DFT results

crystal; symmetry; system; theory; remark; result; lab value
HfZrSnTe6; P3m1; -0.8% biaxial strain in the (11-20) plane; r²SCAN+rVV10; -; "DOS within ~0.2 eV of E_F 0.220 states/eV per atom; strain energy per atom 0.799 meV per atom; mean in-plane normal stress in the tension-positive convention -0.466 GPa"; -
IrCo2Cu2Al5; C2/m; -; MACE-MPA-0 (machine-learned potential); -; "Hill shear modulus 66.99 GPa; Young's modulus E in the Hill approximation 173.3 GPa; Poisson's ratio from the Hill-averaged bulk and shear moduli 0.293; v_L (polycrystal) 5.756 km s⁻¹; polycrystalline transverse sound velocity 3.113 km s⁻¹; Debye temperature from elastic constants 431.8 K"; -
AgCo₄; No. 87; (001) biaxial strain, ε_∥ = +3%, ε_⊥ = 0; PBEsol; -; net spin moment 1.35 μB per atom; -
Cr₃Se₄; No. 148; -; BEEF-vdW; doubtful: it includes the strain energy of another functional's geometry; E_form -0.40 eV/atom; -
TaTi3Bi2P2; P3m1; -; PBEsol; -; computed band-gap energy 0.00 eV; -
GaSbSe; No. 8; at 2 GPa; GLLB-SC; -; conduction-band effective mass 0.55 mₑ; -
Cs₂Cu₂Cd₂Se₃S; No. 8; uniaxial [100] strain of +0.75%; PBEsol; doubtful; direction-averaged hole mass m_h (harmonic mean) 1.113 mₑ; -
Rb₂NaBi; No. 194; at the lattice parameters of K₂NaBi; BEEF-vdW; -; bulk modulus K 16 GPa; -
TiMo₂SiN₂; No. 99; -; r²SCAN; -; "volumetric mass density 6.782 g/cm³; average nearest-neighbor distance 2.221 Å; lattice parameter a 2.850 Å; unit-cell parameter c 8.920 Å; d_avg (Ti site to first-shell neighbours) 2.194 Å"; -
Cu₂CdGeTe₄; No. 121; (001) biaxial strain, ε_∥ = +2.4%, ε_⊥ = 0; SOGGA; -; "strain energy per atom 10.98 meV per atom; mean in-plane normal stress in the tension-positive convention 2.597 GPa"; -
Zr₄FeNiSb₂; No. 6; -; HSE06; -; atomic volume 19.7 Å^3/atom; -
CuTi₄Al₅; No. 123; -; r²SCAN; -; "DOS within ~0.2 eV of E_F 0.653 states/eV per atom; Hill shear modulus 77.61 GPa; Young's modulus E in the Hill approximation 192.4 GPa; C11 217.0 GPa; C12 61.77 GPa; C13 94.87 GPa"; -
Hg₃Zn₃S₄Se₂; No. 156; uniaxial [112̄0] strain of -0.75%; PET-OMat-S+D3(BJ) (machine-learned potential); -; atomic volume 23.6 Å^3/atom; -
ScGeBiTe₄; -; two-dimensional structure; vdW-DF2; -; direction-averaged hole mass m_h (harmonic mean) 0.636 mₑ; -
Cd4SeTe3; P3m1; -; PBEsol; -; "Hill shear modulus 13.78 GPa; Young's modulus E in the Hill approximation 37.34 GPa; C11 62.35 GPa; C12 35.81 GPa; C13 29.65 GPa"; -
C₂₇H₂₀OS₂; No. 2; -; r²SCAN+D3(BJ); doubtful; direction-averaged hole mass m_h (harmonic mean) 4.901 mₑ; -
V₂Cu₃Pd₃; No. 69; -; MACE-MPA-0 (machine-learned potential); -; "Hill shear modulus 66.21 GPa; Young's modulus E in the Hill approximation 173.5 GPa; Poisson's ratio from the Hill-averaged bulk and shear moduli 0.310; v_L (polycrystal) 5.135 km s⁻¹; polycrystalline transverse sound velocity 2.693 km s⁻¹; Debye temperature from elastic constants 372.9 K"; -
Ga3Al5N8; P1; P1 order with 50% unlike pairs; SevenNet-0+D3(BJ) (machine-learned potential); -; atomic volume 10.8 Å^3/atom; -
LiFeI4; P2/m; spins alternating (010) planes; r²SCAN+rVV10; -; atomic volume 31.9 Å^3/atom; -
LaCuF₆; No. 148; -; PBEsol; -; "volumetric mass density 4.453 g/cm³; average nearest-neighbor distance 1.951 Å; lattice parameter a 5.279 Å; unit-cell parameter c 14.67 Å; avg. NN distance at the La site (6 neighbors) 2.327 Å"; -
Sr4PBiO; I4mm; -; vdW-DF-cx; doubtful; direction-averaged hole mass m_h (harmonic mean) 0.284 mₑ; -
ordered HfSe₀.₇₅Te₁.₂₅; -; two-dimensional structure, in-plane ε_xx = ε_yy = +0.75%; PET-MAD-S 1.6 (machine-learned potential); -; "strain energy per atom 0.969 meV per atom; avg. in-plane σ_2D (tension > 0) 0.460 N/m"; -
Cs₃K₂AuAs₂; No. 166; -; HSE06; -; computed band-gap energy 1.48 eV; -
A15 Cr₃Pt; -; biaxially strained by +1.5% in the (111) plane; r²SCAN; -; atomic volume 12.5 Å^3/atom; unstrained Cr3Pt (Pm-3n): volume = 13.08 Å³/atom (diffraction)
YRu₃Si₂; No. 191; -; TPSS; doubtful; DOS within ~0.2 eV of E_F 0.896 states/eV per atom; -
YMnC₂; No. 63; spin spiral, turn angle 90°; r²SCAN; -; "DOS within ~0.4 eV of E_F 0.345 states/eV per atom; largest local magnetic moment (spin contribution) 1.887 μB"; -
Pt2NiCu9; Cmmm; -; r²SCAN; -; atomic volume 12.1 Å^3/atom; -
MnPSe4; C2/m; -; PBEsol+SOC; -; net spin moment 0.36 μB per atom; -
VSi₂C₃; No. 36; at the lattice parameters of MoSi₂C₃; HSE06; -; net spin moment 0.17 μB per atom; -
TiAg; No. 141; -; EAM (force field); -; bulk modulus K 113 GPa; -
Te₂Se; No. 186; optimized starting from the Cmc2_1 phase; rev-vdW-DF2; -; E_form 0.02 eV/atom; -
FeCo₄Pt₈; No. 12; at 8 GPa; CHGNet 0.3.0 (machine-learned potential); -; atomic volume 13.5 Å^3/atom; -